Simulation summary

Compound & Symmetry & System & Theory & Remark & Volume [Å³ per atom] & experimental value \\
\hline
Nb$_{4}$Ta$_{3}$TiSi$_{4}$ & C2/m & - & DFT (PBEsol) & - & 16.1 & - \\
In3AlP3As & R3m & - & DFT (PBEsol) & - & 24.7 & - \\
PdNiBr$_{6}$ & R$\bar{3}$ & - & r2SCAN meta-GGA & not the ground state & 24.9 & - \\
YAuAg & Cmcm & - & vdW-DF-cx & - & 20.9 & - \\
BeAl$_{2}$Te$_{3}$Se & P1 & +3% uniaxial strain parallel to [100] & DFT-LDA & - & 26.3 & - \\
Ca$_{2}$SiO$_{4}$ & C2/c & - & r2SCAN meta-GGA & - & 13.5 & Ca2SiO4 (P21/c): volume = 12.32 Å³/atom (diffraction) \\
HgSbP & P3m1 & - & r2SCAN+rVV10 & - & 28.3 & - \\
Ti$_{2}$WAl$_{9}$ & Fmmm & - & DFT (PBEsol) & - & 15.2 & - \\
Ca$_{2}$La$_{2}$Ir & P4/mmm & - & mBEEF & - & 36.8 & - \\
InGaSe$_{2}$ & P3m1 & at 0.5 gigapascals & rVV10 & - & 27.6 & - \\
Ba$_{2}$SrCa$_{7}$Zn$_{2}$ & I4mm & - & PET-OMat-S (machine-learned potential) & - & 40.3 & - \\
CsICl2 & R-3m & - & DFT (PBEsol) & - & 34.4 & volume = 35.27 Å³/atom (diffraction) \\